Measurements on CuI (F-43m) find a bulk modulus of 35.5 GPa. HSE06+D3 predicts that gamma-CuI (F-43m) has a bulk elastic modulus of 46 GPa.
GGA-PBE gives CeCoIn$_5$ (#123) a G (polycrystalline average) of 39.3 GPa, a polycrystalline Young's modulus E of 98.4 GPa, an isotropic Poisson ratio ν of 0.251, a stiffness matrix element C11 of 120 GPa, a stiffness matrix element C12 of 35.7 GPa and a stiffness matrix element C13 of 40.3 GPa.
As measured, RuGa (Pm-3m) has a volume of 13.64 Å³/atom (diffraction). BEEF-vdW predicts that B2 RuGa (#221) has a volume per atom of 14 Å³/atom.
HSE gives CsMnBr$_3$ (cesium manganese bromide) (#194) a ΔH$_f$ of -1.6 eV/atom.
When HoPO4 (I41/amd) is measured, the bulk modulus is 152 GPa (zircon, single crystal, 300 K, high-pressure single-crystal XRD). optB86b-vdW gives HoPO$_4$ (holmium phosphate) (#141) a bulk elastic modulus of 154 GPa.
Experimentally, LiCl (Fm-3m) has a band gap of 9.5 eV (approximate, exciton absorption not clearly separated, optical absorption). LC-ωPBE gives B1 lithium chloride (on the r2SCAN structure) a computed band gap of 13.2 eV.
r²SCAN gives K$_2$Ca(CO$_3$)$_2$ (#166) a ΔH$_f$ of -2.2 eV/atom.
r²SCAN0 gives Re$_2$C (#194) a ΔH$_f$ of -0.2 eV/atom.